First-principles data

With r²SCAN, we obtain for WAlB4 (P6/mmm) a formation energy from the elements of -0.08 eV/atom.
Calculations on Ca6HfO8 (Fm-3m) with HLE16 yield a calculated electronic band gap of 4.95 eV.
Calculations on NaAgBr6 (R-3) with r2SCAN+SOC yield a formation energy from the elements of -0.47 eV/atom.
With OFR2, we obtain for La2Au4Zn3Cd (C222) (remark: doubtful: it includes the strain energy of another functional's geometry) a formation energy from the elements of -0.57 eV/atom.
With rVV10, we obtain for LuAlCl6 (C2) (remark: without LO-TO splitting) a highest-frequency Γ mode without LO–TO splitting of 340 1/cm.
With HSE06, we obtain for TiNbRu3Ga (Amm2) a N(E) within ~0.2 eV of EF of 0.105 states/eV per atom.
With r2SCAN+SOC, we obtain for Ti3N (P6322) a calculated electronic band gap of 0.00 eV.
With GGA-PBEsol, we obtain for MoTa2V3C3 (P3m1) a N(E) within ~0.2 eV of EF of 0.442 states/eV per atom, a polycrystalline shear modulus in the Voigt-Reuss-Hill approximation of 132.0 GPa, a VRH Young's modulus of 337.2 GPa, an elastic modulus C11 of 482.0 GPa, an elastic modulus C12 of 142.2 GPa and an elastic modulus C13 of 137.0 GPa.
With GGA-PBEsol, we obtain for In2AlP3 (P3m1) a minimum optical phonon frequency ω_min at the Γ point (imaginary modes negative) of 48.95 1/cm, an average lattice thermal conductivity at 300 K of 30.55 W/(m K), a κ_lat ⊥ c at 300 K of 33.24 W/(m K), a phonon thermal conductivity along the c-axis at 300 K of 25.16 W/(m K) and an average lattice thermal conductivity of the isotopically pure crystal at 300 K of 30.64 W/(m K).
With PET-OMat-S (machine-learned potential), we obtain for MgCeSn (I4/mmm) (+3% biaxial strain in the (100) plane, other dimensions held) a minimum optical phonon frequency ω_min at the Γ point (imaginary modes negative) of 55.10 1/cm.
Calculations on NbVF6 (I4/mmm) (+4.5% biaxial strain in the (001) plane, other dimensions held) with r²SCAN yield a magnetic moment of 0.00 μB/atom.
With GGA-PBEsol, we obtain for ZrIn2Ga (I4/mmm) a formation energy from the elements of -0.39 eV/atom.
With GGA-PBEsol, we obtain for L10 TaIr a bulk modulus B0 of 299 GPa.
With HSE06, we obtain for ZrAgGa (P-6m2) (on the lattice of ZrAgAl) a N(E) within ~0.2 eV of EF of 0.454 states/eV per atom and a mean Fermi speed of 5.069 10⁵ m/s.
Calculations on Nb3Ir (Pm-3n) with GGA-PBEsol yield an atomic volume of 16.7 Å^3/atom. Measurements on it find a volume of 16.92 Å³/atom (diffraction).
Calculations on Sb2Se2Te (R-3m) (-3% uniaxial strain along [11-20], other dimensions held) with r2SCAN+D3(BJ) (remark: without LO-TO splitting) yield a highest-frequency Γ mode without LO–TO splitting of 204 1/cm.
Calculations on Co4Ni4AsP3 (I4mm) with WC yield a N(E) within ~0.4 eV of EF of 0.415 states/eV per atom.
Calculations on TiZrVSe6 (R3) (on the lattice of TiZrSnSe6) with r2SCAN+rVV10 yield a ⟨dNN⟩ of 2.594 Å and an average distance from the V site to its 6 nearest neighbors of 2.580 Å.
With GGA-PBEsol, we obtain for Cs2ScInBr6 (R-3) (remark: doubtful) a CBM effective mass of 1.00 m₀.
Calculations on nickel stannate (R3c) with HSE06 (remark: not the ground state) yield a largest single-site spin moment (m_max) of 1.743 μB.
Calculations on Mg2NCl (R-3m) with r²SCAN yield a formation energy from the elements of -1.38 eV/atom.
Calculations on Ag4CaAs2 (R-3m) (on the lattice of Ag4CaSb2) with r²SCAN yield a ⟨dNN⟩ of 2.804 Å and an average distance from the As site to its 10 nearest neighbors of 3.056 Å.
With GGA-PBEsol, we obtain for Ba2SrSeO6 (R-3) (on the lattice of Ba2SrTeO6) a calculated electronic band gap of 2.10 eV.
Calculations on BaAgSn3 (I4mm) with GGA-PBEsol yield a bulk modulus B0 of 52 GPa.
With MACE-MPA-0 (machine-learned potential), we obtain for Hf2Pt3Al (R-3m) an atomic volume of 17.0 Å^3/atom.
With HISS, we obtain for Mn5HgS2Te4 (P3m1) (on the lattice of Cd5HgS2Te4) a magnetic moment of 2.08 μB/atom.
Calculations on BeOsSn (I4mm) with LDA yield a formation energy from the elements of 0.04 eV/atom.
With WC, we obtain for La2PtAu (R3m) a N(E) within ~0.2 eV of EF of 0.595 states/eV per atom and a mean Fermi speed of 3.616 10⁵ m/s.
Calculations on Zn7S5SeTe (R3m) with LDA yield a N(E) within ~0.4 eV of EF of 0.161 states/eV per atom.
With r²SCAN, we obtain for GdIr2Ga2 (I4/mmm) (+2% uniaxial strain along [001], other dimensions held) (remark: without LO-TO splitting) a highest-frequency Γ mode without LO–TO splitting of 250 1/cm.
Calculations on SrIn2S4 (I422) with PET-MAD-S 1.6+D3(BJ) (machine-learned potential) yield a minimum optical phonon frequency ω_min at the Γ point (imaginary modes negative) of 59.39 1/cm.
Calculations on V2Al (I4/mmm) with PET-MAD-S 1.6 (machine-learned potential) yield a polycrystalline shear modulus in the Voigt-Reuss-Hill approximation of 69.08 GPa, a VRH Young's modulus of 178.8 GPa, an elastic modulus C11 of 213.7 GPa, an elastic modulus C12 of 140.0 GPa, an elastic modulus C13 of 98.69 GPa and an elastic modulus C33 of 207.4 GPa.